manganese disulfide in P42/mnm
functional: DFT-PBEsol
N(E) within ~0.2 eV of EF: 0.662 states/eV per atom
largest on-site spin moment: 1.929 Bohr magnetons
experimental value: MnS2 (Pa-3): ordered moment 5 μB (for Mn, 4.2 K)

TiTaRe3 in Fmm2, -3.6% biaxial strain in the (001) plane
functional: DFT-PBEsol
N(E) within ~0.2 eV of EF: 0.605 states/eV per atom
E_strained − E_unstrained: 66.00 meV atom⁻¹
mean in-plane stress σ∥ (positive = tensile): -20.66 GPa

ThBi in R-3m, uniaxial [0001] strain of +2%
functional: DFT (LDA)
N(E) within ~0.2 eV of EF: 1.023 states/eV per atom
mean magnitude of the group velocity on the Fermi surface: 5.786 10⁵ m/s

NbTa4PtAl2 in Pm, using the NbMo4PtAl2 cell parameters
functional: mBEEF
N(E) within ~0.2 eV of EF: 0.471 states/eV per atom

Ti4MoWNi2 in P4/mmm
functional: OFR2
N(E) within ~0.2 eV of EF: 0.930 states/eV per atom

MgSc2TiO in P4/mmm, on the lattice of MgSc2ZrO
functional: vdW-DF-C09
N(E) within ~0.2 eV of EF: 0.787 states/eV per atom

Ni2PdSn2 in P3m1
functional: DFT-PBEsol
N(E) within ~0.2 eV of EF: 0.447 states/eV per atom

Co2NbGe2 in P4/mbm
functional: DFT (LDA)
remark: doubtful
N(E) within ~0.2 eV of EF: 0.804 states/eV per atom

ZrCd2Sb in I-4m2
functional: DFT (LDA)
N(E) within ~0.2 eV of EF: 0.504 states/eV per atom
mean magnitude of the group velocity on the Fermi surface: 4.281 10⁵ m/s

tungsten(III) chloride in Pm-3m
functional: DFT-r2SCAN
remark: doubtful: a missing or small moment may come from starting with too little spin, or none
N(E) within ~0.2 eV of EF: 0.941 states/eV per atom
mean magnitude of the group velocity on the Fermi surface: 4.404 10⁵ m/s

Ir5Ni in Amm2, under an applied pressure of 8 GPa
functional: DFT-r2SCAN
N(E) within ~0.2 eV of EF: 1.266 states/eV per atom

bcc Fe in Im-3m
functional: DFT-r2SCAN
N(E) within ~0.2 eV of EF: 0.755 states/eV per atom
mean magnitude of the group velocity on the Fermi surface: 4.450 10⁵ m/s
spin polarization near the Fermi level: -67.05 %
largest on-site spin moment: 2.701 Bohr magnetons
experimental value: ordered moment 2.175 μB (α, for Fe, 300 K, spin moment)

RbCo2Se2 in I4/mmm, using the CsCo2Se2 cell parameters
functional: DFT-HSE06
N(E) within ~0.2 eV of EF: 0.216 states/eV per atom
spin polarization near the Fermi level: -62.92 %
largest on-site spin moment: 2.291 Bohr magnetons
experimental value: unstrained RbCo2Se2 (I4/mmm): ordered moment 0.59 μB (single crystal, for Co, SQUID-VSM magnetisation)

CoPt5Si3 in I-4m2
functional: DFT-r2SCAN
N(E) within ~0.2 eV of EF: 0.197 states/eV per atom
Hill-averaged shear modulus GH: 86.74 GPa
Hill Young's modulus EH: 231.0 GPa
elastic stiffness c11: 341.0 GPa
elastic stiffness c12: 208.1 GPa
elastic stiffness c13: 141.2 GPa

TiSi2-type titanium digermanide, under uniaxial strain of +3% in the [010] direction, other dimensions fixed
functional: DFT-PBEsol
N(E) within ~0.2 eV of EF: 0.373 states/eV per atom
E_strained − E_unstrained: 9.418 meV atom⁻¹
axial stress under uniaxial loading (tensile positive): 6.701 GPa

Zr3Fe2Cu in P4/mmm
functional: DFT (LDA)
N(E) within ~0.2 eV of EF: 0.747 states/eV per atom

Ca3Ag2AsP3 in Cm
functional: DFT-HSE06
N(E) within ~0.2 eV of EF: 0.344 states/eV per atom

1T-platinum diselenide in P-3m1
functional: rev-vdW-DF2
N(E) within ~0.2 eV of EF: 0.280 states/eV per atom
mean magnitude of the group velocity on the Fermi surface: 4.310 10⁵ m/s
total energy with respect to the P21/c structure: -137.0 meV atom⁻¹

Cr2NbWN4 in P3m1, under biaxial strain of +1.6% in the (0001) plane
functional: DFT-r2SCAN
N(E) within ~0.2 eV of EF: 0.386 states/eV per atom
mean in-plane stress σ∥ (positive = tensile): 7.739 GPa

UAg2Si2 in P4/nmm
functional: DFT-PBEsol
N(E) within ~0.2 eV of EF: 1.665 states/eV per atom
spin polarization near the Fermi level: 74.78 %
largest on-site spin moment: 2.285 Bohr magnetons

titanium tritelluride in P4/mmm, (110) biaxial strain, ε∥ = +2%, ε⊥ = 0
functional: DFT-HSE06
N(E) within ~0.2 eV of EF: 0.286 states/eV per atom
spin polarization near the Fermi level: 22.46 %
largest on-site spin moment: 1.633 Bohr magnetons

HgTe in P63/mmc, at 0.5 GPa
functional: optB86b-vdW
N(E) within ~0.2 eV of EF: 0.563 states/eV per atom

NbIrCo2 in Amm2, uniaxial [010] strain of +1%
functional: optB88-vdW
N(E) within ~0.2 eV of EF: 0.836 states/eV per atom

Co2ZrSi2 in I4/mmm, uniaxial [100] strain of -3%
functional: DFT-r2SCAN
N(E) within ~0.2 eV of EF: 0.419 states/eV per atom
E_strained − E_unstrained: 10.54 meV atom⁻¹
axial stress under uniaxial loading (tensile positive): -8.443 GPa